Calculations on Sn5GeSi4C2 (Cm) (-2% (001) biaxial strain) with r2SCAN meta-GGA yield a volume of 21.1 Å³ per atom.
With DFT (PBEsol), we obtain for ZrTa3Al2 (Fmm2) a volume of 17.6 Å³ per atom.
Calculations on NiIn2 (P4/mmm) with DFT (PBEsol) yield a volume of 19.1 Å³ per atom.
Experiment gives unstrained Ba (Im-3m) a volume of 62.50 Å³/atom (5 K, diffraction). Calculations on barium-I (+1.5% (001) biaxial strain) with r2SCAN+D3(BJ)-ATM yield a volume of 64.4 Å³ per atom.
Calculations on SnS2 (tin disulfide) (Fd-3m) with rVV10 yield a volume of 24.3 Å³ per atom.
With Stillinger-Weber (force field), we obtain for Cd2Zn3S2Se3 (R3m) (+1% biaxial strain in the (11-20) plane) a volume of 23.8 Å³ per atom.
With r2SCAN meta-GGA, we obtain for TiAu4Al3 (P4/mmm) a volume of 16.3 Å³ per atom.
Calculations on Lu2TaNbO8 (I-4) with MACE-MPA-0+D3(BJ) (machine-learned potential) yield a volume of 11.9 Å³ per atom.
Calculations on Zr3VN4 (Pmm2) with AM05 yield a volume of 10.9 Å³ per atom.
Measurements on MoPt2 (Immm) find a volume of 14.77 Å³/atom (diffraction). With PET-MAD-S 1.6 (machine-learned potential), we obtain for MoPt2 (Immm) a volume of 15.1 Å³ per atom.
Experiment gives unstrained Bi2SeO5 (Aem2) a volume of 15.91 Å³/atom (293 K, diffraction). Calculations on alpha-Bi2SeO5 (Aem2) (+4.5% (001) biaxial strain) with r2SCAN+D3(BJ) yield a volume of 16.9 Å³ per atom.
Calculations on TaTiNb4Si4 (P4/m) with r2SCAN meta-GGA yield a volume of 15.7 Å³ per atom.
Calculations on Pt3SSe3Te2 (P3m1) with DFT-LDA (remark: doubtful: it relaxed to a cell whose proportions differ from the given one's by over 8%) yield a volume of 20.4 Å³ per atom.
With DFT-LDA, we obtain for NbNiSn (F-43m) (at 4.5 GPa) a volume of 16.6 Å³ per atom.
Calculations on Pb4CdSe2Te3 (R3m) with DFT (PBEsol) yield a volume of 30.0 Å³ per atom.
With MS2, we obtain for SrCoO6I (P312) a volume of 13.2 Å³ per atom.
With HSE06 hybrid DFT, we obtain for CaCuPtSi2 (I-4m2) (+2.4% biaxial strain in the (001) plane) a volume of 17.3 Å³ per atom.
Calculations on Zn3S2Te (Imm2) with Stillinger-Weber (force field) yield a volume of 22.8 Å³ per atom.
In experiments on Cd2GeO4 (Pnma), the volume is 13.54 Å³/atom (diffraction). With AM05, we obtain for Cd2GeO4 (cadmium orthogermanate) (C2/m) a volume of 11.9 Å³ per atom.
With vdW-DF3-opt1, we obtain for Cs2Sr2PBi (P4mm) a volume of 42.1 Å³ per atom.
With HSE06+D3(BJ), we obtain for Te4AsP3Se2 (Cm) a volume of 23.0 Å³ per atom.
Calculations on cubic MnZrF6 (Fm-3m) (+1% biaxial strain in the (001) plane) with PBE0 yield a volume of 17.9 Å³ per atom.
With OFR2, we obtain for Sc2AuGa3 (P3m1) a volume of 17.9 Å³ per atom.
Calculations on 1T-HfS2 (P-3m1) (at 4.5 GPa) with PET-MAD-S 1.6+D3(BJ) (machine-learned potential) yield a volume of 20.2 Å³ per atom.